DFT results

rhombohedral ordered Ge0.5Sn0.5N (R-3m, #166) by DFT-r2SCAN => average volume per atom 12.9 Å3/atom
orthorhombic Cd2HgSTe2 (Imm2, #44) by PET-OMAD-S (machine-learned potential) => average volume per atom 31.0 Å3/atom
rhombohedral Sb (R-3m) by DFT-PBEsol => average volume per atom 29.6 Å3/atom; vs experiment: volume 29.99 Å³/atom (78 K, diffraction)
tetragonal LiH2N (P-421m, #113) by PBE+D3(BJ) => average volume per atom 7.0 Å3/atom; vs experiment: LiH2N (I-4): volume 8.13 Å³/atom (diffraction)
monoclinic PbGe5 (C2/m, #12), uniaxial strain ε = -1.5% along [100] by DFT-PBE => average volume per atom 26.5 Å3/atom
tetragonal KAlF4 (I-4m2, #119) by revPBE => average volume per atom 18.7 Å3/atom; vs experiment: KAlF4 (P4/mbm): volume 13.04 Å³/atom (diffraction)
fluorite-type CoSi2 (Fm-3m), -0.8% biaxial strain in the (001) plane by vdW-DF2 => average volume per atom 13.7 Å3/atom; vs experiment: unstrained CoSi2 (Fm-3m): volume 12.87 Å³/atom (diffraction)
cubic CaZrO3 by PET-OMat-S (machine-learned potential) => average volume per atom 14.2 Å3/atom; vs experiment: volume 12.99 Å³/atom (diffraction)
TaNbO5 (Pmc21) by PBEsol+U => average volume per atom 17.3 Å3/atom
tetragonal TaVO5 (I4mm, #107) by MACE-MPA-0+D3(BJ) (machine-learned potential) => average volume per atom 17.4 Å3/atom; vs experiment: TaVO5 (Pnma): volume 16.19 Å³/atom (diffraction)
ZrTi3Si8 (Amm2), -0.8% uniaxial strain along [010] by DFT-r2SCAN => average volume per atom 14.8 Å3/atom
orthorhombic Pt7Si4 (Imm2, #44) by DFT-PBEsol => average volume per atom 14.5 Å3/atom
monoclinic Li2EuSi6O14 (C2, #5) by PBE+U => average volume per atom 11.6 Å3/atom
cubic IrSi (Pm-3m, #221) by DFT (LDA) => average volume per atom 13.0 Å3/atom; vs experiment: IrSi (Pnma): volume 13.99 Å³/atom (diffraction)
rock-salt ZrN (Fm-3m, #225), pressurized to 6 GPa by DFT-PBE => average volume per atom 11.9 Å3/atom; vs experiment: ZrN (Fm-3m) at ambient pressure: volume 11.99 Å³/atom (diffraction)
rhombohedral AlNi (R-3m, #166) by MACE-MPA-0 (machine-learned potential) => average volume per atom 12.5 Å3/atom; vs experiment: AlNi (Pm-3m): volume 11.96 Å³/atom (diffraction)
hexagonal Na4CaCS (P-6m2, #187) by CHGNet 0.3.0 (machine-learned potential) (remark: doubtful: it relaxed to a cell whose proportions differ from the given one's by over 8%) => average volume per atom 22.9 Å3/atom
orthorhombic Al2B2N3Sb (Amm2, #38), pressurized to 8 GPa by PET-OMAD-S (machine-learned potential) => average volume per atom 12.6 Å3/atom
rhombohedral NiAl3 (R-3m, #166), -0.75% isotropic strain within the (0001) plane by DFT (LDA) => average volume per atom 13.5 Å3/atom
hexagonal YSc (P-6m2, #187), uniaxial strain ε = +0.75% along [0001] by DFT-PBEsol => average volume per atom 27.5 Å3/atom
tetragonal Cd3Sn2Se2Te3 (I4mm, #107), pressurized to 2 GPa by DFT-PBE => average volume per atom 27.3 Å3/atom
orthorhombic SrSnO3 (Imma, #74), uniaxial strain ε = +2.4% along [100] by DFT-PBE => average volume per atom 14.0 Å3/atom; vs experiment: unstrained SrSnO3 (Pnma): volume 13.13 Å³/atom (diffraction)
InGaPSb (P3m1) by r²SCAN+D3(BJ) => average volume per atom 26.8 Å3/atom
CuAu-ordered Ga0.5Al0.5As, uniaxial strain ε = -1.5% along [100] by GFN1-xTB (tight binding) => average volume per atom 22.7 Å3/atom